Computed values

Compound, Symmetry, Functional, Shear modulus G [GPa], Young's modulus [GPa], Poisson ratio, Density ρ [g/cm³], Inverse volume compressibility [GPa], AU, experiment
SrSiO₃, P2₁2₁2₁, DFT-r2SCAN, 37.6, 94.3, 0.26, 3.82, 64.1, 0.18, SrSiO3 (Pm-3m): bulk modulus = 211 GPa (diamond-anvil cell P-V data); SrSiO3 (hexagonal SrSiO3): density = 3.65 g/cm³ (single crystal)
BaGd₂Te₄, Pnma, r2SCAN+rVV10, 21.0, 54.2, 0.29, 6.35, 42.4, 0.15, -
Ba₅GeBi₂, Pnma, r2SCAN+rVV10, 15.9, 39.4, 0.24, 5.84, 24.7, 0.40, -
ZrNb₄, C2/m, DFT-r2SCAN, 15.3, 44.4, 0.45, 8.13, 148, 14, -
GeP2, Pbam, r2SCAN+rVV10, 20.6, 49.5, 0.20, 3.50, 20.6, 3.9, -
Fe3Ni12Ge, P4/mmm, DFT-r2SCAN, 103, 265, 0.29, 8.98, 211, 0.70, -
Sc₄Co₃Au, P4/mmm, DFT-r2SCAN, 57.0, 145, 0.27, 6.95, 104, 0.03, -
ScZr4P5, I4/mmm, DFT-r2SCAN, 80.9, 202, 0.25, 5.06, 134, 1.1, -